{"compound": "hcp Ag", "space_group": "No. 194", "system": "biaxial ε_∥ = -2%, (112̄0) plane", "method": "GFN1-xTB (tight binding)", "volume [Å³ per atom]": 19, "expt.": "unstrained Ag (P63/mmc): volume = 17.81 Å³/atom (diffraction)"}